Calculated properties

Within r²SCAN+D3(BJ), tetragonal Na2Rb3Br5 [I4/mmm, tetragonal] (under biaxial strain of +3% in the (001) plane) is found to have a CBM effective mass of 0.39 m_0.
Li2NbAsO6 [R3] was studied in WC (remark: doubtful), where its directionally averaged hole effective mass (harmonic mean) equals 3.086 m_0.
monoclinic MoZrS4 [Cm, monoclinic] was studied in r²SCAN+D3(BJ), where its mean distance between the zirconium site and the 6 closest atoms equals 2.549 angstrom.
Within SevenNet-0 (machine-learned potential), orthorhombic TaTi [Cmmm, orthorhombic] (remark: without LO-TO splitting) is found to have a highest Γ-point phonon frequency of 132 cm^-1.
TiMoCo4 [F-43m] (+1.5% uniaxial strain along [111]) was studied in EAM (force field), where its average volume per atom equals 13 Å^3/atom.
Within PBE+D3(BJ), NbMoSe2S2 [P3m1] (-1.5% uniaxial strain along [1-100]) is found to have an average volume per atom of 19 Å^3/atom.
trigonal Cd4SSeTe2 [P3m1, trigonal] was studied in GGA-PBEsol, where its average volume per atom equals 30 Å^3/atom.
Within GGA-PBEsol, a sheet of VSe2 is found to have a computed band gap of 0.0 eV.
tetragonal HfBa2Te4 [I4/mmm, tetragonal] was studied in PET-OMat-S (machine-learned potential), where its K0 equals 36 GPa.
Within GGA-PBE, Al3InAs4 [P-43m] (-1% uniaxial strain along [110]) is found to have an energy difference ΔE with respect to the unstrained lattice of 0.754 meV per atom and a uniaxial stress (tension positive) of -0.961 GPa.
orthorhombic Ge5SSe4 [Immm, orthorhombic] was studied in GGA-PBEsol, where its average volume per atom equals 21 Å^3/atom.
L12 Pt3In [Pm-3m] (-0.8% biaxial strain in the (111) plane) was studied in GGA-PBE, where its average volume per atom equals 17 Å^3/atom. Experimentally, unstrained Pt3In (Pm-3m) has a volume of 15.86 Å³/atom (diffraction).
tetragonal Al2YLaO6 [P4/mmm, tetragonal] was studied in GGA-PBE, where its unit-cell parameter a equals 3.763 angstrom, its unit-cell parameter c equals 7.524 angstrom, its calculated density equals 5.888 g/cm³ and its mean nearest-neighbour distance equals 2.026 angstrom.
hcp Co [P63/mmc] (-4.5% biaxial strain in the (0001) plane) was studied in SevenNet-l3i5 (machine-learned potential), where its lowest q = 0 optical phonon frequency ν_opt (minus sign if imaginary) equals 146.7 cm^-1.
Within LAK, a sheet of PbSe (ε_biax = +2% in plane) is found to have an ionization potential (IP) of 4.7 eV.
Within PBE+D3(BJ), Ga2SeS [R3m] is found to have a calculated density of 4.544 g/cm³, a mean nearest-neighbour distance of 2.407 angstrom, a unit-cell parameter a of 3.682 angstrom, a unit-cell parameter c of 46.78 angstrom and a mean distance between the gallium site and the 4 closest atoms of 2.418 angstrom.
LaI3 [P63/m] was studied in GGA-PBE (remark: without LO-TO splitting), where its highest Γ-point phonon frequency equals 119 cm^-1.
Within GGA-PBE, orthorhombic ZnMgCd2S2Se2 [Fmm2, orthorhombic] is found to have a computed min. direct gap of 1.256 eV.
Co3Ni3Sn4S4 [Cm] (+1.6% biaxial strain in the (001) plane, other dimensions held) was studied in GGA-PBEsol, where its mean nearest-neighbour distance equals 2.298 angstrom, its smallest first-neighbour distance of nickel equals 2.153 angstrom and its longest Ni bond length in the first coordination shell equals 2.187 angstrom.
Within LDA, hexagonal Ga2FeHf6 [P-62m, hexagonal] (remark: doubtful: it includes the strain energy of another functional's geometry) is found to have a formation enthalpy of -0.4 eV/atom.
Within GGA-PBEsol, orthorhombic GeRuSe4 [Cmmm, orthorhombic] (remark: doubtful: it includes the strain energy of another functional's geometry) is found to have a formation enthalpy of 0.0 eV/atom.
Within PBEsol0, trigonal MnCd5S5Se [P3m1, trigonal] (pressure: 0.5 GPa) is found to have a computed band gap of 2.2 eV.
Within GGA-PBEsol, rhombohedral SiSn [R3m, rhombohedral] ([1-100]–[11-20] shear strain: +5.4%) (remark: doubtful) is found to have an energy difference ΔE with respect to the unstrained lattice of 6.508 meV per atom.
Within GGA-PBE, rhombohedral Hf2FeAgO6 [R3, rhombohedral] is found to have a magnetic moment of 0.5 μB/atom.